Calculations on Al5As2P3 [R3m] with PET-MAD-S 1.6 (machine-learned potential) yield a volume of 21 Å³ per atom.

As measured, MgO (Fm-3m) at ambient pressure has a volume of 9.33 Å³/atom (298 K, diffraction). With r2SCAN+D4, we obtain for h-MgO [P63/mmc] (at 4 GPa) a volume of 11 Å³ per atom.